| Crystal | Symmetry | System | experiment | Theory | Remark | Result |
|---|---|---|---|---|---|---|
| RbAlO2 | Fd-3m | +3% biaxial strain in the (110) plane | - | r²SCAN | doubtful | direction-averaged hole mass mh (harmonic mean) 1.536 m₀ |
| rhombohedral Sn4S7Se | R3m, no. 160 | - | - | PET-MAD-S 1.6 (machine-learned potential) | - | incompressibility 46 GPa |
| tetragonal MnSi2 | I4/mmm, no. 139 | - | - | LDA | - | net magnetization 0.28 μ_B/atom |
| cubic perovskite KMnF3 | Pm-3m | spins alternating (001) planes | - | rev-vdW-DF2+U | - | net magnetization 0.00 μ_B/atom |
| Fe3Al | Fm-3m | - | ordered moment 1.46 μB (D03, for Fe, Fe1 site) | WC | - | DOS within ~0.2 eV of EF 0.898 states/eV per atom; average vF 2.464 10⁵ m/s; spin polarization around the Fermi energy -43.79 %; highest spin magnetic moment among all atomic sites 2.376 μB |
| rhombohedral AlB3N2P2 | R3m, no. 160 | - | - | B3LYP | - | calculated lowest direct band-gap energy E_dir 2.546 eV |
| Si2N2O | Cmc21 | -1% biaxial strain in the (001) plane | unstrained Si2N2O (sinoite, Cmc21): refractive index 1.855 (at 589 nm, greatest principal value) | PBEsol | - | minimum optical phonon frequency ω_min at the Γ point (imaginary modes negative) 183.6 cm-1; average ε∞ 3.406; long-wavelength index of refraction (isotropic average) 1.846 |
| orthorhombic SnSe | Pnma, no. 62 | - | smallest direct gap 1.2 eV (orthorhombic, 300 K) | GW (G₀W₀@PBE) | - | calculated lowest direct band-gap energy E_dir 0.919 eV |
| BN | - | two-dimensional (2D) nanosheet | - | PBEsol0 | - | calculated band gap Eg 6.43 eV |
| trigonal In5GaP6 | P3m1, no. 156 | +0.75% axial strain in the [0001] direction | - | PBEsol | - | calculated lowest direct band-gap energy E_dir 0.436 eV |
| hexagonal TiS2 | P63mc, no. 186 | at the lattice parameters of SnS2 | - | r²SCAN+D3(BJ) | - | average nearest-neighbour interatomic distance 2.483 Å; mean bond length between the Ti site and its 6 nearest neighbours 2.484 Å |
| LiCd7 | P-6m2 | - | - | r²SCAN | - | DOS within ~0.2 eV of EF 0.260 states/eV per atom |
| oldhamite (CaS) | - | ε_biax = +2.4% in the (111) plane, all other strains zero | unstrained CaS (Fm-3m): highest zone-centre phonon 232 cm⁻¹ (infrared spectroscopy) | PET-OMat-S (machine-learned potential) | without LO-TO splitting | highest-frequency Γ mode without LO–TO splitting 194 cm-1 |
| tetragonal Ba2Co2OS2F2 | I4/mmm, no. 139 | - | - | PET-OMat-S (machine-learned potential) | - | average volume per atom 18.4 A^3/atom |
| monoclinic CuC5N3H4S | P21, no. 4 | ε_biax = +1% in the (001) plane, all other strains zero | - | PBE+D3(BJ) | - | average electron effective mass 6.10 m₀ |
| hexagonal NiCoIn | P63/mmc, no. 194 | - | - | PBEsol | doubtful | average volume per atom 13.4 A^3/atom |
| orthorhombic InAlAsSb | Pmm2, no. 25 | at 2 GPa | - | PBE | - | DOS within ~0.2 eV of EF 0.403 states/eV per atom |
| tetragonal Na2Ti2Sb2O | I4/mmm, no. 139 | ε_biax = +2.4% in the (001) plane, all other strains zero | - | PBEsol | - | net magnetization 0.07 μ_B/atom |
| cubic LiCl | F-43m, no. 216 | - | LiCl (rock-salt, Fm-3m): band gap 9.5 eV (approximate) | HSE06 | - | calculated lowest direct band-gap energy E_dir 7.148 eV |
| cubic Pd | Fm-3m, no. 225 | at 4.5 GPa | Pd (Fm-3m) at ambient pressure: volume 14.71 Å³/atom (diffraction) | PET-OMat-S (machine-learned potential) | - | average volume per atom 14.9 A^3/atom |
| monoclinic Ge2Si3 | C2/m, no. 12 | ε_biax = +2% in the (001) plane, all other strains zero | - | HSE06@PBE | - | calculated band gap Eg 0.92 eV |
| trigonal WSi3C4 | P3m1, no. 156 | - | - | GFN1-xTB (tight binding) | - | DOS within ~0.4 eV of EF 0.217 states/eV per atom |
| monoclinic ZrMoS5 | Pm, no. 6 | at 2 GPa | - | PBE | doubtful: the cell's symmetry or starting geometry may have kept it from a lower structure | first-shell Mo bond distance (max.) 2.513 Å; ΔV/V0 -5.188 % |
| monoclinic In5AlP2As4 | Cm, no. 8 | - | - | HSE06+D3(BJ) | - | calculated band gap Eg 0.78 eV |
| rhombohedral AlGaZnO4 | R3m, no. 160 | - | - | PBE | - | average volume per atom 10.7 A^3/atom |
| orthorhombic SnGe2SiO8 | Pmmm, no. 47 | -2% axial strain in the [010] direction | - | MACE-MPA-0+D3(BJ) (machine-learned potential) | - | average volume per atom 9.7 A^3/atom |
| BaSrHf2O6 | Cmmm | -1.5% uniaxial strain along [100] | - | HSE06@PBE | - | calculated lowest direct band-gap energy E_dir 5.585 eV |
| trigonal ScInN2 | P3m1, no. 156 | - | - | optB88-vdW | without LO-TO splitting | highest-frequency Γ mode without LO–TO splitting 556 cm-1 |
| Cu | Fm-3m | - | - | PBE | - | DOS within ~0.2 eV of EF 0.297 states/eV per atom; average vF 10.91 10⁵ m/s |
| trigonal Bi2TeSe | P3m1, no. 156 | - | - | PBE+D3(BJ) | - | cell parameter a 4.321 Å; lattice parameter c 23.12 Å; ρ 8.323 g/cm³; average nearest-neighbour interatomic distance 3.016 Å; minimum first-shell coordination distance d_min of Bi 2.897 Å; first-shell Bi bond distance (max.) 3.363 Å |
| hexagonal TiTaSi2 | P-6m2, no. 187 | +2.4% axial strain in the [001] direction | - | PBEsol | - | minimum optical phonon frequency ω_min at the Γ point (imaginary modes negative) 135.2 cm-1 |
| rhombohedral Sn2Si5C2Ge5 | R3m, no. 160 | +2% axial strain in the [0001] direction | - | optB88-vdW | - | DOS within ~0.4 eV of EF 0.112 states/eV per atom |